First-principles data

Ca2ZrTiO6 (P4mm) by PBE (remark: doubtful) -> mean electron mass 0.88 electron masses
zinc-blende GaAs, (110) in-plane biaxial strain of -1% by PBEsol (remark: without LO-TO splitting) -> top optical phonon 270 cm⁻¹ [measured: unstrained GaAs (F-43m): highest zone-centre phonon = 269.1 cm⁻¹ (polycrystal, 295 K, micro-Raman)]
HfZr2N3 (C2/m) by PBE -> volume 12 Å³ per atom
NaLiGa2Se4 (C2221), +1.5% uniaxial strain along [010] by B3LYP -> calculated smallest direct gap 3.162 eV
Ca1 Pb1 S2 (P4/mmm) by PW91 -> hole mass (harmonic mean over directions) 0.132 m_e
PtNiGeSi (Pm) by PBE -> shortest distance from Ge to its first shell of neighbours 2.344 Å, longest distance from Ge to its first shell of neighbours 2.765 Å
Ru5CuAl6 (Cmmm) by PBEsol -> density of states within about 0.4 eV of the Fermi level 0.496 states/eV per atom
Ba1 Hf1 O6 Pb1 Zr1 (P4mm), at 5 GPa by r2SCAN+rVV10 -> calculated band gap 3.9 eV
rock-salt ErSb, (111) in-plane biaxial strain of +2% by LDA -> net moment 1.3 μB per atom
δ-NbN, at 12 GPa by WC -> density of states within about 0.2 eV of the Fermi level 0.436 states/eV per atom, mean Fermi velocity 8.795 10⁵ m/s
Ag1 Ga1 Te2 (I4̄2d) by PBEsol -> lattice constant a 6.271 Å, lattice constant c 12.14 Å, density 6.023 g/cm³, mean distance to the nearest neighbour 2.663 Å [measured: a = 6.301, c = 11.96 Å (chalcopyrite, 298 K), density = 6.05 g/cm³ (chalcopyrite, X-ray)]
Ba2TiSnO6 (P4/mmm) by rigid-ion Morse (force field) -> volume 13 Å³ per atom
Al10 Ti1 W1 (P312), uniaxially strained by -1% along [0001] by PBEsol -> calculated band gap 0.0 eV
Co2 Ni1 Si2 V1 (Pmc2₁), (001) in-plane biaxial strain of +2.4% by LDA -> net moment 0.3 μB per atom
Li1 O2 V1 (R3̄m), uniaxially strained by -2% along [0001] by PBEsol -> lattice constant a 2.775 Å, lattice constant c 14.59 Å, density 4.600 g/cm³, mean distance to the nearest neighbour 2.001 Å, shortest distance from V to its first shell of neighbours 1.990 Å, longest distance from V to its first shell of neighbours 1.990 Å [measured: unstrained Li1 O2 V1 (O3, R-3m): a = 2.83, c = 14.87 Å; unstrained Li1 O2 V1 (R-3m): density = 4.4 g/cm³]
Au1 Gd2 Sb4 (P4̄m2) by SevenNet-0 (machine-learned potential) (remark: without LO-TO splitting) -> top optical phonon 152 cm⁻¹
Ag1 P2 Sb1 Se6 (C2) by PBE+D3(BJ) (remark: doubtful) -> hole mass (harmonic mean over directions) 0.775 m_e
Li2 Nb1 Os1 S6 (R3̄), at 4 GPa by PBEsol -> density of states within about 0.2 eV of the Fermi level 0.682 states/eV per atom
Co2 Ge1 Pd1 (Fm3̄m) by PBE -> lowest optical phonon at the zone centre (negative if imaginary) 161.6 cm⁻¹
La1 Na1 O6 Zr2 (Imm2) by MACE-MPA-0+D3(BJ) (machine-learned potential) -> energy of formation -3.4 eV per atom
Al1 As1 Ga1 P1 (Pmm2), (010) in-plane biaxial strain of -1.2% by r2SCAN -> lattice constant a 3.888 Å, lattice constant b 3.963 Å, lattice constant c 11.00 Å, density 3.968 g/cm³, mean distance to the nearest neighbour 2.385 Å, shortest distance from As to its first shell of neighbours 2.420 Å
Zr2S3Se, sheet, +1.6% biaxial strain in its plane by GLLB-SC -> calculated smallest direct gap 2.245 eV
S7 Se1 Sn4 (Cm), (100) in-plane biaxial strain of -1.5% by PBE+D3(BJ) -> energy relative to the unstrained cell 4.869 meV/atom, mean in-plane stress, positive in tension -2.273 GPa
CrFeCo2N4 (Cm) by r2SCAN -> lattice constant a 9.927 Å, lattice constant b 3.003 Å, lattice constant c 5.206 Å, density 6.123 g/cm³, mean distance to the nearest neighbour 1.801 Å, β of the conventional cell 100.1 °
Hf1 O8 Si1 Ti2 (Pmmm) by SevenNet-l3i5 (machine-learned potential) -> volume 11 Å³ per atom
W2MoS3Se3, sheet, +3.6% uniaxial strain in its plane, at right angles to a shortest lattice vector, other dimensions held by r2SCAN (remark: doubtful) -> ionization potential 5.5 eV
Hf1 Mo1 N2 (C2/m) by LAK -> calculated band gap 0.0 eV
O2 W1 (P6₃/mmc) by PBE+D3(BJ) -> density 10.29 g/cm³, mean distance to the nearest neighbour 2.051 Å, lattice constant a 2.831 Å, lattice constant c 10.04 Å, mean distance from the O site to its 3 nearest neighbours 2.051 Å [measured: O2 W1 (monoclinic, P21/c): density = 10.8 g/cm³ (298 K)]
KSn2AsBr2 (P-6m2), +2.4% shear strain between [0001] and [11-20] by LDA (VWN) -> calculated band gap 0.0 eV
As1 Ga1 In1 Sb1 (R3m) by MACE-MPA-0 (machine-learned potential) -> volume 30 Å³ per atom
Ge3 O8 Sn1 (P2), uniaxially strained by -1% along [001] by optB88-vdW -> energy relative to the unstrained cell 0.866 meV/atom, uniaxial stress, positive in tension -2.772 GPa
Al3 O8 Sc1 Zn2 (Cm) by r2SCAN+rVV10 (remark: doubtful: it includes the strain energy of another functional's geometry) -> energy of formation -2.9 eV per atom